DFT results

PET-OMAD-S (machine-learned potential) run on Mg2Sc6O in Fm-3m, at 4.5 GPa finished: mean atomic volume = 19 Å3/atom
r2SCAN meta-GGA run on alpha-titanium, under +4.5% shear between [0001] and [112̄0] finished: theoretical band gap = 0.0 eV; vs measured: unstrained Ti (P63/mmc): band gap 0 eV (a metal, no gap)
DFT (PBEsol) run on BiFeSbSc₃Ti₃ in P6̄2m finished: mean atomic volume = 20 Å3/atom
optB88-vdW run on GeHf₂O₈Si in P2/m finished: hole effective mass m_h* harmonically averaged over directions = 1.737 m_e
r2SCAN meta-GGA run on calcium strontium orthosilicate in Cmcm finished: bulk modulus = 153 GPa
DFT (PBEsol) run on Ag₃As₂Na₃ in R3̄m, using the Na₃Ag₃Sb₂ cell parameters finished: median energy of optical transitions = 2.177 eV
mBEEF run on BeS₃TeZn₃ in R3m finished: median energy of optical transitions = 6.497 eV
HSE06 hybrid DFT run on BaTi2O5 in C2/m, at 12 GPa finished: theoretical band gap = 3.3 eV; vs measured: BaTi2O5 (C2): optical gap 3.4 eV (roughly, at an unstated temperature, from the optical absorption edge, on a single crystal)
HSE06 hybrid DFT run on AsIn₆N₂P₃ in P3m1 (remark: doubtful: it includes the strain energy of another functional's geometry) finished: ΔE_f = 0.0 eV atom⁻¹
r2SCAN meta-GGA run on Mg4Ir3RhPt4Zn4 in P-43m finished: N(E) within ~0.4 eV of E_F = 0.296 states/eV per atom
HSE06 hybrid DFT run on CoGeLa in P4/nmm, -2.25% biaxial (001) strain at constant perpendicular cell length finished: N(E) within ~0.2 eV of E_F = 0.422 states/eV per atom, near-E_F spin polarization = 2.25 %, maximum site-projected spin moment = 0.855 Bohr magnetons
TM run on InMn₂Ti in P4/mmm (remark: doubtful) finished: theoretical band gap = 0.0 eV
DFT-LDA run on LiMnPd₂ in Fm3̄m (remark: doubtful: it includes the strain energy of another functional's geometry) finished: ΔE_f = -0.2 eV atom⁻¹
DFT (PBEsol) run on CaYB2Se6 in R-3 finished: ΔE_f = -0.7 eV atom⁻¹
rMS-RPBEl run on Sn₄V in I4̄2m, [100] axis strained uniaxially by +2% finished: theoretical band gap = 0.0 eV
MACE-MPA-0 (machine-learned potential) run on Mg₂O₆SnZr in R3 finished: mean atomic volume = 12 Å3/atom
SevenNet-0 (machine-learned potential) run on CdPb₄S₄Se in R3m, [112̄0] axis strained uniaxially by +1.5% finished: mean atomic volume = 26 Å3/atom
AM05 run on CsGeIO₆ in P312 (remark: without LO-TO splitting) finished: ω_max(Γ) = 657 cm⁻¹
DFT (PBEsol) run on cesium hexafluoromanganate(IV) in P3̄m1, under biaxial strain of +1% in the (0001) plane finished: cell length a = 6.121 Å, lattice constant c = 4.945 Å, crystal density = 4.499 g/cm³, mean distance to the closest neighbouring atom = 2.107 Å, shortest Cs–X distance (X in the first shell) = 3.101 Å, first-shell Cs bond distance (max.) = 3.198 Å; vs measured: unstrained Cs2MnF6 (K2PtCl6 type, Fm-3m): density 4.068 g/cm³ (X-ray density)
BLYP run on Al₄C₆Zr₃ in R3̄m finished: theoretical band gap = 0.0 eV
MACE-MPA-0 (machine-learned potential) run on FeMn₅Pt₆ in C2/m finished: ΔE_f = -0.3 eV atom⁻¹
DFT (PBEsol) run on FeIrSr in Imma finished: longitudinal sound speed in the polycrystalline material = 4.076 km/s, transverse wave speed c_T in a polycrystalline solid = 2.094 km/s, Debye temperature Θ_D from the average sound velocity = 267.0 K
DFT-LDA run on CoPTi in F4̄3m finished: mean atomic volume = 13 Å3/atom
rev-vdW-DF2 run on MnSn2O2Cl2 in C2/m, spins 120° spiral finished: mean distance to the closest neighbouring atom = 2.255 Å
PET-OMat-S (machine-learned potential) run on AlGa₂P₃ in C222 finished: ΔE_f = -0.5 eV atom⁻¹
HSE06 hybrid DFT run on SSeSnZn in P3m1 finished: theoretical band gap = 1.5 eV
DFT (PBEsol) run on Cl₄Cs₂Pb in C2/m finished: transverse wave speed c_T in a polycrystalline solid = 1.435 km/s, Debye temperature Θ_D from the average sound velocity = 147.0 K
TM run on monoclinic Pt₃Si, -3% biaxial (100) strain at constant perpendicular cell length finished: N(E) within ~0.2 eV of E_F = 0.209 states/eV per atom
rSCAN run on CoNi3Si4 in Pmc21, -3% biaxial strain in the (001) plane finished: N(E) within ~0.4 eV of E_F = 0.264 states/eV per atom
B1WC run on bromine in Pbcm finished: theoretical band gap = 2.2 eV
DFT (PBEsol) run on AlAs₈Ga₄In₃ in Pm, +2% biaxial (010) strain at constant perpendicular cell length finished: strain energy E_s = 8.732 meV atom⁻¹, mean biaxial stress (tension positive) = 2.798 GPa
DFT-LDA run on Na3ClI2 in Imm2 finished: CBM effective mass = 0.36 m_e